K3Bi5Cu2S10 (Pnnm): theory against experiment

Volume. Calculations give 25.07 Å³/atom with r²SCAN+rVV10. Experiment gives 25.30 Å³/atom (diffraction).